[r2SCAN+U] CePuO5 (space group C2/c): site moments (Pu) = 1.81 μB
[DFT (r2SCAN)] Rh6IrZn (space group No. 123): bulk modulus = 264 GPa
[r2SCAN+U] SrLaMnWO6 (space group No. 82): net moment = 0.00 μB per atom
[DFT (r2SCAN)] NaHSO4·H2O (space group Cc): elastic constant (C46) = -1.6 GPa
[r2SCAN+rVV10] C8H10K2O10 (space group No. 14): distance to the next valence band = 0.00 eV
[DFT (r2SCAN)] ordered SrMg0.75Zn0.25 (space group No. 123): permittivity at 633 nm (ε1) = -6.0, permittivity at 633 nm (ε2) = 11
[DFT (r2SCAN)] YMg4Rh5 (space group No. 123): interband ε2 (0.5 eV) = 59, interband ε2 (0.75 eV) = 32, interband ε2 (1 eV) = 22, interband ε2 (1.25 eV) = 14, interband ε2 (1.5 eV) = 14, interband ε2 (2 eV) = 13
[r2SCAN shifted to the HSE06 gap] Mg3PN (space group No. 167): refractive index at long wavelengths = 2.73, electronic permittivity = 7.44, refractive index at 589 nm = 2.98, birefringence at long wavelengths = 0.017, birefringence at 589 nm = 0.020, onset of direct absorption at 1 per μm = 2.53 eV
[DFT (r2SCAN)] RuCuZn4 (space group No. 12): nearest neighbours (Zn–Zn) = 2.39 Å, nearest neighbours (Ru–Cu) = 2.65 Å
[DFT (r2SCAN)] CeCu2Al3 (space group P6/mmm): field gradient Vzz (Cu) = -0.75 ×10²¹ V/m², field gradient's asymmetry (Cu) = 0.05, quadrupole coupling size (Cu) = 3.98 MHz, highest NQR line (Cu) = 1.99 MHz, field gradient Vzz (Al) = 0.67 ×10²¹ V/m², field gradient's asymmetry (Al) = 0.74
[DFT (r2SCAN)] La3Ir2 (space group No. 167), recoil-free γ-ray resonance absorption by iridium-193: isomer shift against Ir metal (Ir) = 3.27 mm/s
[r2SCAN+rVV10] Sr2AuPaS5 (space group No. 36): band centre from the valence band top (filled shells, S 3p) = -3.11 eV
[r2SCAN+rVV10] C12H12ClNO2S3 (space group No. 2): hole mass (along a) = 2.8 m_e, hole mass (at 5° from the normal to the ab plane) = 3.5 m_e, hole mass (at 2° from the normal to the ac plane) = 23 m_e
[DFT (r2SCAN)] Ti2MnNi2Al5 (space group P4/mbm): quadrupole coupling size (Mn) = 10.1 MHz, highest NQR line (Mn) = 3.02 MHz, field gradient Vzz (Ni) = 2.85 ×10²¹ V/m², field gradient's asymmetry (Ni) = 0.91, quadrupole coupling size (Ni) = 11.2 MHz, highest NQR line (Ni) = 6.31 MHz
[r2SCAN+rVV10] Sb3Te2S2 (space group No. 12), recoil-free γ-ray resonance absorption by antimony-121: mean isomer shift against InSb = -6.36 mm/s
[DFT (r2SCAN)] Y6C2PSe3 (space group C2/m): interband ε2 (0.5 eV) = 3.5, interband ε2 (0.75 eV) = 0.66, interband ε2 (1 eV) = 0.28, interband ε2 (1.25 eV) = 0.24, interband ε2 (1.5 eV) = 1.1, interband ε2 (2 eV) = 5.5
[hybrid DFT (HSE06)] Cu2WO4 (space group P-1): computed least direct gap = 2.35 eV, computed band gap with spin-orbit coupling = 2.29 eV, computed least direct gap with spin-orbit coupling = 2.29 eV [observed: Cu2WO4 (P1): band gap = 1.97 eV (powder, diffuse reflectance)]
[DFT (r2SCAN)] SrMg2RhZn (space group No. 123): mean Bader basin volume (Sr) = 22.8 Å³, mean Bader basin volume (Mg) = 11.5 Å³, mean Bader basin volume (Rh) = 49.6 Å³, mean Bader basin volume (Zn) = 25.6 Å³
[r2SCAN + spin-orbit coupling] Eu2BrClF2 (space group P4mm): spin magnetisation = 1.32 T
[DFT (r2SCAN)] CeCu2NpO2S2 (space group No. 99): hole mass (in the ab plane) = 14 m_e
[DFT (r2SCAN)] PbZnSn2Cl8 (space group No. 2): r2SCAN gap without the coupling = 3.29 eV
[DFT (r2SCAN)] Zr5GaSb3 (space group P63/mcm): permittivity at 633 nm (ε1) = -0.33, permittivity at 633 nm (ε2) = 19
[DFT (r2SCAN)] Hf2MoMn3 (space group No. 166): sizes of spin moments (with spin-orbit coupling, Hf) = 0.47 μB, sizes of spin moments (with spin-orbit coupling, Mo) = 0.63 μB, sizes of spin moments (with spin-orbit coupling, Mn) = 2.17 μB, net spin moment (with spin-orbit coupling) = 3.98 μB per formula unit
[r2SCAN+rVV10] Ba2MgBi3 (space group No. 62): states at the Fermi level per eV per atom of its element (Ba 5d) = 0.20, states at the Fermi level per eV per atom of its element (Bi 6s) = 0.017, states at the Fermi level per eV per atom of its element (Bi 6p) = 0.48
[DFT (r2SCAN)] CrNiGe (space group P-62m): log moment slope with log volume = 0.70, hydrostatic bulk modulus = 141 GPa
[DFT (r2SCAN)] Pd8Ga2Te (space group C2/m): volume = 15.8 Å³ per atom
[DFT (r2SCAN)] CaAu11Ga (space group No. 12): field gradient Vzz (Ca) = -0.35 ×10²¹ V/m², field gradient's asymmetry (Ca) = 0.37, quadrupole coupling size (Ca) = 0.347 MHz, highest NQR line (Ca) = 0.073 MHz, field gradient Vzz (Ga) = -9.78 ×10²¹ V/m², field gradient's asymmetry (Ga) = 0.23
[r2SCAN+rVV10] BaLa2Ge2S8 (space group Cc): elastic constant (C46) = -1.9 GPa
[DFT (r2SCAN)] Sr3Ga2Al4 (space group No. 187): mean Bader basin volume (Sr) = 21.3 Å³, mean Bader basin volume (Ga) = 33.8 Å³, mean Bader basin volume (Al) = 28.5 Å³
[r2SCAN shifted to the HSE06 gap] Li3Mg5SnAs3 (space group No. 160): computed onset above band gap = 1.57 eV, onset of direct absorption at 10 per μm = 2.65 eV, direct absorption at 589 nm = 3.5 per μm, efficiency of an ideal solar cell 0.5 μm thick by direct absorption = 1.3 %
[r2SCAN+rVV10] CsRbPb2Sb2 (space group P3m1): energy of formation = -0.43 eV per atom
[DFT (r2SCAN)] Sc3Ni2Ga3 (space group No. 189): colour CIELAB (L*) = 78, colour CIELAB (a*) = 4, colour CIELAB (b*) = 3, colour CIELAB (C*) = 5